Simulation summary

We ran HSE on ZnSnSb2 (I-42d) and found that its calculated bandgap including spin-orbit coupling is 0.37 eV. Experimentally, it has a band gap of 0.4 eV.
When a film of Te(10-10) on As2SO6(001) is calculated with r2SCAN+rVV10, the W_sep is 0.22 J/m², the shortest interatomic distance across the interface is 3.17 Å and the dipole-induced potential shift at the interface is -0.01 eV.
When YZn12 on a 4H-SiC(0001) substrate is calculated with r2SCAN with HSE06 band edges (remark: this method failed its lab check), the n-type barrier height is 1.32 eV and the p-type barrier height is 1.82 eV.
When V3Pd on an InP(001) substrate is calculated with r2SCAN with HSE06 band edges (remark: this method failed its lab check), the n-type barrier height is 0.42 eV and the p-type barrier height is 0.92 eV.
When Al in Pd at 800 K is calculated with r²SCAN, the Gibbs energy of GB segregation is -0.271 eV, the lowest site segregation energy ΔE_seg is -0.602 eV and the misfit volume ΔV is -1.951 Å^3.
When Tm on a GaSb(001) substrate is calculated with r2SCAN with HSE06 band edges (remark: this method failed a lab check: a barrier's change between two contacts on one III–V crystal; this method failed a lab check: a barrier's change between two nitrides or other such compounds on Si or Ge; 4f levels left out), the n-type barrier height is -0.07 eV and the p-type barrier height is 0.61 eV.
When the junction between Al0.3125Ga0.6875As0.75P0.25 and In0.5Al0.5As0.1875P0.8125 on GaAs(001) is calculated with HSE06 with spin–orbit coupling, the barrier height for electrons going from Al0.3125Ga0.6875As0.75P0.25 to In0.5Al0.5As0.1875P0.8125 is -0.116 eV, the barrier height for holes going from Al0.3125Ga0.6875As0.75P0.25 to In0.5Al0.5As0.1875P0.8125 is 0.362 eV, the calculated Eg(Al0.3125Ga0.6875As0.75P0.25) is 1.880 eV and the calculated Eg(In0.5Al0.5As0.1875P0.8125) is 2.126 eV.
We ran r2SCAN with HSE06 band edges on the largely disordered CdLa/a-ZrO2 interface (remark: a learned potential made the glass; doubtful) and found that its p-type barrier height is 4.396 eV.
When Zn2SnO4(101) [spinel (111)] on hexagonal MoS2(0001) is calculated with r2SCAN+rVV10 with HSE06 band edges, the barrier height for holes going from Zn2SnO4 to MoS2 is -0.17 eV and the barrier height for electrons going from MoS2 to Zn2SnO4 is 1.20 eV.
We ran r2SCAN+rVV10 with HSE06 band edges on F-43m InP(110) on F-43m InAs(110), fit 2 (remark: this method missed its lab check) and found that its barrier height for holes going from InP to InAs is -0.46 eV and its barrier height for electrons going from InAs to InP is 0.63 eV. Measurements on the interface of InP with InAs find a conduction band offset of 0.5 eV (InP's edge is the higher).
When 4H-SiC with an a-Si0.8B0.2O1.9 overlayer is calculated with dielectric-dependent PBE0 (remark: a learned potential made the glass), the calculated forbidden gap width of the dielectric is 10.118 eV.
We ran r2SCAN+rVV10 on a film of FeAl6(001) on hexagonal CdSe(10-10) and found that its shortest interatomic distance across the interface is 2.38 Å and its dipole-induced potential shift at the interface is 0.01 eV.
When Nb5Si3 on a Si(001) substrate, with segregated Cl is calculated with r2SCAN with HSE06 band edges (remark: this method failed its lab check), the n-type barrier height is 0.48 eV and the p-type barrier height is 0.64 eV.
We ran r2SCAN+rVV10 on Na(110) on top of CoSi(001) and found that its W_sep is 1.36 J/m², its min(W_sep, 2γ_metal) is 0.53 J/m², its θc is 0 degrees and its interfacial separation is 2.22 Å.
When the Ta(110)/KPrTe2(10-14) interface is calculated with r2SCAN+rVV10 with HSE06 band edges (remark: this method failed a lab check: a barrier's change between two metals on one substrate; 4f levels left out), the n-type barrier height is 0.38 eV and the p-type barrier height is 1.22 eV.
We ran r2SCAN+rVV10 on a film of Ca2Sn(001) on MgTiO3(01-12) and found that its W_sep is 1.11 J/m², its shortest interatomic distance across the interface is 2.21 Å and its dipole-induced potential shift at the interface is -0.03 eV.
When a film of ZrC(100) on LaMg(110) is calculated with r2SCAN+rVV10, the W_sep is 2.26 J/m², the shortest interatomic distance across the interface is 2.23 Å and the Φ(ZrC) − Φ(LaMg) is 0.73 eV.
When YB12 on ZnO(10-10) is calculated with r2SCAN with HSE06 band edges (remark: this method failed its lab check), the n-type barrier height is -0.29 eV and the p-type barrier height is 2.79 eV.
We ran r2SCAN with HSE06 band edges on NbRh3 on a CdZnTe2(110) substrate (remark: this method failed its lab check) and found that its n-type barrier height is 0.51 eV and its p-type barrier height is 0.97 eV.
When B_Si at the Ti3SiC2(0001)/4H-SiC(0001) interface (at a coverage of 3.05 × 10¹⁴ atoms cm⁻²) is calculated with r²SCAN (remark: a lone dopant may differ; an idealized interface; this method failed its lab check on Si and Ge), the change in electron barrier height upon doping is -0.10 eV.
When a film of CoGa(110) on K2Se(110) is calculated with r2SCAN+rVV10 (remark: this method failed a lab check: work of separation), the W_sep is 0.73 J/m².
When VPd2 on a GaN(000-1) substrate is calculated with r²SCAN, the interfacial energy per unit area (γ_int) is 0.94 J/m².
We ran r2SCAN+rVV10 on a film of ScPt3(110) on Nb5Se4(100) and found that its W_sep is 1.69 J/m², its shortest interatomic distance across the interface is 2.41 Å and its Φ(ScPt3) − Φ(Nb5Se4) is 0.74 eV.
We ran r²SCAN on O as an interstitial at the interface of PtSi(110) on Si0.5Ge0.5(111) (0.63×10¹⁴ per cm²) (remark: another sort of site lies lower; an idealized interface; this method failed its lab check) and found that its E_seg (relative to bulk Si0.5Ge0.5) is -0.94 eV and its E_seg (relative to bulk PtSi) is -3.16 eV.